First-principles data

urea phase I (CH4N2O) (at 3 GPa) was studied in HSE06+D3, where its computed electronic band gap equals 6.89 eV. In experiments on CH4N2O (P-421m) at ambient pressure, the optical gap is 6.18 eV (optical data).

NiAgCu6 (space group P2/m) was studied in HSEsol+SOC, where its computed electronic band gap equals 0.00 eV.

Within HSE06, TiO2(B) is found to have a computed electronic band gap of 4.35 eV. In experiments on it, the band gap is 3.0 eV (TiO2 (B), n-type).

Within HSE06, AgCuIn2S4 (space group I-42m) (sheared by +2.25% between the [001] and [110] axes) is found to have a computed electronic band gap of 1.21 eV.

Within HSE06, Ca3LaRh4Sn8 (space group Cm) (at 3 GPa) is found to have a computed electronic band gap of 0.00 eV.

ordered K0.25Na0.75I (space group Cmmm) was studied in HSE06, where its computed electronic band gap equals 4.56 eV.

Sc4SnSbTe2 (space group P2/m) was studied in HSE06, where its computed electronic band gap equals 0.00 eV.

WGaBr6 (space group F-43m) was studied in PBEsol+SOC, where its computed electronic band gap equals 0.00 eV.